| crystal | space group | case | expt. | method | remark | result |
|---|---|---|---|---|---|---|
| monoclinic Ti₃SiO₈ | No. 12 | constrained to the Sn₃SiO₈ lattice | - | mBJ | - | computed E_gap 2.34 eV |
| wurtzite aluminum antimonide | - | - | AlSb (zincblende, F-43m): smallest direct gap = 2.22 eV (298 K, electroreflectance) | GW (G0W0@PBE) | - | computed smallest direct gap 1.779 eV |
| CuAu-type LiBi | - | - | - | PBE+D3 | doubtful | DOS near E_F (about ±0.2 eV) 0.323 states/eV per atom |
| tetragonal Hf₂Co₂Sn | No. 127 | - | - | GGA-PBE | - | formation enthalpy -0.43 eV/atom |
| L11 NiCu | - | - | - | EAM (force field) | - | cell volume per atom 11.4 A^3/atom |
| rhombohedral Hf₂V₃N₅ | No. 166 | - | - | MACE-MPA-0 (machine-learned potential) | - | incompressibility 253 GPa |
| tetragonal InSb (indium antimonide) | No. 123 | at 1 GPa | InSb (F-43m) at ambient pressure: highest zone-centre phonon = 179.5 cm⁻¹ (300 K, THz-TDS and far-FTIR reflectivity) | PET-MAD-S 1.6 (machine-learned potential) | without LO-TO splitting | maximum zone-center phonon frequency (no LO-TO splitting) 131 cm⁻¹ |
| rhombohedral KScSTe | No. 160 | - | - | DFT-LDA | - | computed smallest direct gap 1.160 eV |